First-principles data

| formula | symmetry | system | observed | theory | remark | EA [eV] |
|---|---|---|---|---|---|---|
| Ga3PSb2 | Imm2 | (100) face, 6.2 Å thin film | - | LDA | - | 4.8 |
| wurtzite indium(III) arsenide | - | (11-20) face, 12.9 Å thin film | InAs (F-43m): electron affinity 4.9 eV | PBE | - | 4.2 |
| HgTe | P3221 | (10-10) surface, 5.2 Å film | HgTe (F-43m): electron affinity 5.5 eV | PBEsol | - | 4.1 |
| orthorhombic tridymite (silicon dioxide) | C222_1 | (110) face, 13.2 Å thin film | SiO2 (amorphous): electron affinity 0.9 eV (300 K, approximate) | PBE+D3(BJ) | - | 4.9 |
| CuGaSSe | Cc | (010) face, 7.8 Å thin film | - | PBE | - | 4.1 |
| delafossite CuInO2 | R-3m | (11-20) surface, 9.9 Å film | - | revPBE | - | 3.9 |
| MoSeTe | P-3m1 | sheet, layer count 1 | - | rev-vdW-DF2 | doubtful | 3.7 |
| 3R-molybdenum ditelluride | - | sheet, 3 layers thick | MoTe2 (P63/mmc): electron affinity 4.14 eV (film, 5.6 nm, UPS valence edge combined with the Tauc gap) | rev-vdW-DF2 | doubtful | 4.1 |
| ZrSnS2Se2 | Pm | sheet, layer count 1 | - | r2SCAN | doubtful | 6.2 |
| 2H-silicon carbide | - | (11-20) face, slab thickness 7.7 Å, H-passivated | - | LDA | - | 2.4 |
| MgGeN2 | P3m1 | (11-20) surface, 11.2 Å film | - | PBEsol+D3 | - | 4.0 |
| cubic lithium sulphide | - | (111) face, 6.6 Å thin film | - | TPSS | - | 1.0 |
| YScInN3 | Imm2 | (010) face, 7.0 Å thin film | - | PBEsol | - | 2.8 |
| GeTiO3 | R-3 | sheet, 2 layers thick | - | rev-vdW-DF2 | - | 4.1 |
| monoclinic gallium(III) oxide | - | (100) face, 11.8 Å thin film | electron affinity 4 eV (single crystal, (100) face, photoemission spectroscopy) | HSE06@PBE | - | 4.1 |
| orthorhombic perovskite barium cerate | Pnma | (001) face, 12.4 Å thin film | - | r2SCAN+D4 | - | 3.0 |
| NaBiCl4 | C2/m | sheet, 1 layer | - | PBE+D3(BJ) | - | 4.7 |
| InAl2GaAs3Sb | Cm | (010) face, 8.3 Å thin film | - | PBE0@PBE | - | 3.4 |
| cesium strontium chloride | Cmcm | (110) face, 12.4 Å thin film | - | PBEsol | - | 2.0 |
| tetragonal zirconium dioxide | - | (100) face, 9.1 Å thin film | ZrO2 (phase not stated): electron affinity 2.5 eV | PBEsol | - | 2.3 |
| ordered HgSe0.5Te0.5 | P3m1 | (11-20) face, 6.6 Å thin film | - | LDA | - | 4.4 |
| NaCl-type lithium fluoride | - | (001) face, 13.7 Å thin film | LiF (Fm-3m): electron affinity 1 eV (nanostructure, 15 nm nanocrystalline film on Si(001), not epitaxial, (e) | MS2 | - | 0.6 |
| Sc2TiSiO7 | Cm | (010) face, 4.3 Å thin film | - | WC | - | 2.1 |
| ordered In0.5Al0.5Se | - | sheet | - | HSE06@PBE | doubtful | 3.7 |